Computed values

As measured, LiPF6 (R-3) has a formation enthalpy of -2296 kJ/mol (298.15 K). With r²SCAN0, we obtain for LiPF6 (#148) a ΔHf of -3.07 eV/atom.

Calculations on Rb2MnO3 (#15) with r²SCAN+U yield a calculated density of 4.34 g/cc.

Calculations on ZnCrSe2 (#156) with r2SCAN yield a ΔHf of -0.63 eV/atom.

With r2SCAN, we obtain for Li2RhF7 (#84) a ΔHf of -2.20 eV/atom.

Calculations on BaNi2As4 (#71) with r2SCAN yield a V/N of 21.1 Å^3/atom.

With HSE06, we obtain for Cs3SrCa2Bi3 (#59) a calculated lowest direct bandgap of 1.58 eV.

With r²SCAN+D4, we obtain for C5H9N3S2 (#1) a ΔHf of 0.05 eV/atom.

Calculations on Cs2PtAs2 (Cmcm) with r²SCAN+rVV10 yield a net spin moment of 0.00 μB per atom.

Calculations on K2Ba2V3F12 (#147) with r²SCAN+U yield a V/N of 14.8 Å^3/atom.

Calculations on FeVO2(OH)2 (#4) with r²SCAN+rVV10 yield a calculated density of 3.97 g/cc and an E_coh of 5.00 eV/atom.

With r2SCAN, we obtain for MnFe2VO6 (#146) a largest atom-resolved magnetic moment of 3.70 μB, a μ_0M_s of 0.12 T, an abs((N_↑ − N_↓)/(N_↑ + N_↓)) at EF of 100 % and a lowest energy among non-FM spin configurations, referenced to FM of -201 meV per magnetic atom.

Calculations on K2MoBr4F2 (#139) with r²SCAN+rVV10 yield a V/N of 26.2 Å^3/atom.

With the RPA on formation and cohesion (on PBEsol's orbitals), we obtain for Ni2Al (Cmmm) a formation energy in the random phase approximation of -0.45 eV/atom.

With r2SCAN, we obtain for CmTlPb2Po4 (#119) a calculated density of 9.54 g/cc and an E_coh of 3.11 eV/atom.

With r²SCAN+rVV10, we obtain for LiAlTe2 (#14) a net spin moment of 0.00 μB per atom.

With r2SCAN, we obtain for HfVSi (#129) a ΔHf of -0.78 eV/atom.

With r2SCAN, we obtain for Pb6Cr2O9 (#155) a largest atom-resolved magnetic moment of 2.16 μB, a μ_0M_s of 0.00 T and a lowest energy among non-FM spin configurations, referenced to FM of -317 meV per magnetic atom.

With r2SCAN, we obtain for LuHfHO3 (#4) a ΔHf of -3.11 eV/atom.

With r²SCAN+U, we obtain for KFeSn3O8 (#8) a net spin moment of 0.00 μB per atom.

With r²SCAN+U, we obtain for Mn2PdF6 (#162) a calculated density of 4.65 g/cc and a decomposition energy ΔEd (compound minus competing phases) of 43 meV/atom.

With HSE06, we obtain for Li4SrP2 (#166) a calculated lowest direct bandgap of 2.49 eV.

Measurements on CaZn2N2 (P-3m1) find a band gap of 1.8 eV (trigonal P-3m1, powder, 300 K, diffuse reflectance). With HSE06, we obtain for CaZn2N2 (#164) a calculated lowest direct bandgap of 1.86 eV, a calculated density of 5.36 g/cc and a decomposition energy ΔEd (compound minus competing phases) of -51 meV/atom.

With r2SCAN, we obtain for K2SbAs3Te2 (#2) a net spin moment of 0.00 μB per atom.

With r²SCAN+U, we obtain for RbFe2SbO5 (P2/c) a net spin moment of 0.00 μB per atom.